triclinic Ag2Mo2O7: calculated and measured properties

Direct gap
- calculated, HSE06: 3.12 eV
- calculated, LDA: 1.42 eV
- calculated, GW (G₀W₀@r2SCAN): 3.70 eV
- calculated, revPBE+D3: 1.81 eV
- calculated, r2SCAN-L: 2.21 eV
- calculated, vdW-DF-cx: 2.11 eV
- calculated, PBE+D3: 1.73 eV
- calculated, r2SCAN: 1.81 eV
- calculated, r2SCAN+D3: 2.03 eV
- calculated, PBEsol: 1.29 eV
- calculated, HSEsol: 3.17 eV
- calculated, rMGGAC: 1.54 eV
- calculated, r2SCAN0: 4.39 eV
- calculated, PBE0-1/3: 5.16 eV
- measured: 2.71 eV (smallest direct gap, diffuse reflectance)

Highest zone-center phonon (calculated without LO-TO splitting)
- calculated, r2SCAN: 923 cm⁻¹
- measured: 913 cm⁻¹ (powder, Raman)

Volume
- calculated, HSE06: 14.3 Å³/atom
- calculated, r2SCAN0: 13.34 Å³/atom
- calculated, PET-MAD-S 1.6 (machine-learned potential): 13.57 Å³/atom
- calculated, r2SCAN: 13.51 Å³/atom
- calculated, r2SCAN+D4: 13.02 Å³/atom
- calculated, SevenNet-0 (machine-learned potential): 14.77 Å³/atom
- calculated, revPBE+D3: 13.53 Å³/atom
- calculated, PBEsol: 13.38 Å³/atom
- calculated, PBE+D3: 13.45 Å³/atom
- calculated, HSE06+D3: 13.17 Å³/atom
- calculated, r2SCAN+rVV10: 12.89 Å³/atom
- calculated, r2SCAN+U: 13.32 Å³/atom
- calculated, HSEsol: 13.2 Å³/atom
- calculated, LDA: 12.3 Å³/atom
- measured: 13.37 Å³/atom (diffraction)

Band gap
- calculated, r2SCAN+D4: 2.00 eV
- calculated, r2SCAN: 2.01 eV
- calculated, LDA: 1.36 eV
- calculated, r2SCAN+rVV10: 1.97 eV
- calculated, HSE06: 3.09 eV
- calculated, PBE0-1/3: 5.08 eV
- calculated, r2SCANh: 2.94 eV
- calculated, rMGGAC: 1.44 eV
- calculated, PBEsol: 1.22 eV
- calculated, revPBE+D3: 1.77 eV
- calculated, DD-RSH-CAM with spin-orbit coupling: 4.03 eV
- calculated, GW (G₀W₀@r2SCAN): 3.65 eV
- calculated, r2SCAN-L: 2.15 eV
- calculated, r2SCAN+U: 2.08 eV
- measured: 2.63 eV (diffuse reflectance)

Static dielectric constant
- calculated, r2SCAN+D4: 16
- calculated, r2SCAN+rVV10: 15.7
- calculated, r2SCAN0: 14.7
- calculated, r2SCAN: 16.7
- calculated, revPBE+D3: 18.8
- calculated, r2SCAN+D3: 16
- calculated, HSEsol: 16.4
- calculated, PBE+D3: 19.3
- calculated, LDA: 19.1
- calculated, PBEsol: 21.1
- calculated, r2SCANh: 15.7
- calculated, HSE06+D3: 15.7
- measured: 13.3 (ceramic, microwave, sintered at 460 C)